Computed values

Task: estimate the r2SCAN+rVV10 result for a B interstitial (Bᵢ) in ordered Cd₀.₅Zn₀.₅Te [I4̄2d].
Answer: binding energy for single-B insertion -4.27 eV, relaxation volume Ω_rel of an interstitial boron atom 17.3 Å^3 and ΔM_tot of the cell on adding one B atom 1 Bohr magnetons

Q: What does r2SCAN give for Bi₂S₆O₂₁ [P1̄]?
A: The computed band gap is 4.92 eV.

Task: estimate the HSE06 result for Zn₃In₂Se₆ [R3].
Answer: computed band gap 1.87 eV

Task: estimate the r2SCAN result for Rb16K7SrRh8Cl48 [Cm].
Answer: cell volume per atom 32.7 Å³/atom

Q: What does HSE06 give for Ca₇Ce₈Re₈AuH₄₈ [R3m]?
A: The computed band gap is 0.44 eV.

Q: What does r2SCAN give for Sc₂Ti₃Si₄ [P2₁/c]?
A: The enthalpy of formation is -0.87 eV atom⁻¹.

Q: What does r2SCAN+U give for AlVW₂O₈ [P2/c]?
A: The bulk modulus B is 230 GPa.

Q: What does r2SCAN give for interstitial S in Sr4Pd5Zn3 [P-6m2] (remark: with one Zn atom pushed out of its site)?
A: The relaxation volume Ω_rel of an interstitial sulfur atom is 25.6 Å^3.

Q: What does r2SCAN give for triclinic La₂W₂O₉?
A: The mass density is 7.47 g/cm3, the ΔE vs. competing phases is -24 meV atom⁻¹ and the E_coh per atom is 6.83 eV atom⁻¹.

Q: What does the study of adsorption in HSE06 (starting from r2SCAN+rVV10's structures) give for chalcopyrite cadmium silicon arsenide(110) surface?
A: The HSE06-calculated oxygen adsorption energy ΔE_O is 0.27 eV, the HSE06-calculated sulfur adsorption energy ΔE_S is -0.20 eV and the HSE06 adsorption energy difference ΔE_O* − ΔE_S* is 0.47 eV.

Q: What does r2SCAN+U give for perovskite DyVO₃?
A: The surface V_O formation energy is 5.20 eV.

Q: What does r2SCAN give for Cu2CdSnTe2Se2 [Fmm2]?
A: The net magnetic moment μ is 0.00 μB/atom.

Q: What does r2SCAN give for GdMoC₂ [Pnma]?
A: The G is 103 GPa and the modulus of elasticity in tension is 264 GPa.

Task: estimate the HSE06 result for ordered Sr₀.₈Ca₀.₂O [R3̄m].
Answer: computed band gap 4.82 eV

Q: What does r2SCAN give for ErMnGe(101) surface [Pnma]?
A: The r2SCAN E_ads(NH₃, molecular) is -1.14 eV.

Q: What does HSE06 give for Y₆MgSi₂S₁₄ [P3]?
A: The computed band gap is 3.10 eV.
In the lab, Y6MgSi2S14 (hexagonal, P63) shows a band gap of 2.26 eV.

Q: What does r2SCAN+U give for CaNi₄O₈ [R3̄m] (remark: the magnetic order is undecided)?
A: The max. atomic moment is 1.68 Bohr magnetons, the magnetization is 0.00 T and the ferromagnetic stabilization energy relative to the lowest competing magnetic order is -3 meV per magnetic atom.

Task: estimate the r2SCAN+D4 result for Ta2PtS7 [C2/m].
Answer: net magnetic moment μ 0.00 μB/atom

Q: What does r2SCAN give for ZrCuSiAs [P4/nmm]?
A: The specific surface energy of the easiest face in its most favourable termination is 0.99 J/m^2 and the work function of the most stable termination of the lowest-energy surface is 5.16 eV.

Task: estimate the r2SCAN+rVV10 result for the (101) face of C (carbon) [Immm].
Answer: electron affinity (semilocal DFT) 4.47 eV and semilocal ionisation potential IP = E_vac − EV 5.40 eV
When C (diamond, Fd-3m) is measured, the electron affinity is -1.3 eV (hydrogen-terminated surface). When C60 (fullerite, Fm-3m) is measured, the ionisation energy is 6.1 eV (UPS and inverse photoemission).

Q: What does r2SCAN+rVV10 give for K₂Gd₂Sb₂Se₉ [C2/m]?
A: The cell volume per atom is 27.8 Å³/atom.
In the lab, it shows a volume of 28.18 Å³/atom (diffraction).

Q: What does r2SCAN give for Rh₇In [Fm3̄m]?
A: The mass density is 12.07 g/cm3, the ΔE vs. competing phases is 31 meV atom⁻¹, the E_coh per atom is 5.14 eV atom⁻¹ and the Fermi-level density of states is 0.92 per eV per atom.

Q: What does RPBE give for the (0001) surface of Ba2Ni2Zn [R-3m]?
A: The hydrogen adsorption energy calculated with the RPBE functional is -0.42 eV, the sulfur adsorption energy calculated with the RPBE functional is -2.44 eV and the difference in energy of adsorption (H minus S) at the GGA-RPBE level is 2.01 eV.

Task: estimate the r2SCAN result for a B interstitial (Bᵢ) in Hf₃Zr₆O [Cmc2₁].
Answer: binding energy for single-B insertion 0.64 eV, relaxation volume Ω_rel of an interstitial boron atom 9.3 Å^3 and ΔM_tot of the cell on adding one B atom 0.00 Bohr magnetons

Task: estimate the r2SCAN result for ZnSb₂O₄ (zinc antimonite) [P4₂/mbc].
Answer: cell volume per atom 15.6 Å³/atom
As measured, it has a volume of 15.28 Å³/atom (diffraction).

Task: estimate the r2SCAN result for Ruddlesden–Popper Ba₃Zr₂O₇.
Answer: cell volume per atom 16.1 Å³/atom

Task: estimate the r2SCAN result for Nd₂Tc₂O₇(110) surface [Fd3̄m] (remark: 4f levels left out).
Answer: ionization potential 3.86 eV

Task: estimate the HSE06+D3 result for K₁₇Be₄As₈ [R3̄m] (non-spin-polarized).
Answer: mass density 2.37 g/cm3

Q: What does r2SCAN give for La₂ScSi₂ [P4/mbm] (remark: the magnetic order is undecided)?
A: The net magnetic moment μ is 0.09 μB/atom.

Task: estimate the r2SCAN+rVV10 result for Tl₃VSe₂S₂(113) surface [Fmm2].
Answer: specific surface energy 0.33 J/m^2

Q: What does r2SCAN give for CaAg₁₆Mg₇Ge₈O₃₂ [I4̄]?
A: The net magnetic moment μ is 0.00 μB/atom.

Q: What does r2SCAN give for Ti₆AuSb [Pm3̄]?
A: The cell volume per atom is 17.0 Å³/atom.